Simulation summary

According to a Pourbaix diagram (r²SCAN, with tabulated energies of ions and oxides), ZrTi2N (Cmmm) (pH: 7) has a Gibbs free energy relative to the stable Pourbaix phases at 1.23 V and pH 7 of 6.51 eV per atom, a dissolved plus gaseous atom fraction on an O- and H-free basis (pH = 7, E = 1.23 V) of 25 % and a V(O-containing solid products)/V(parent) at pH 7, E = 1.23 V of 1.6.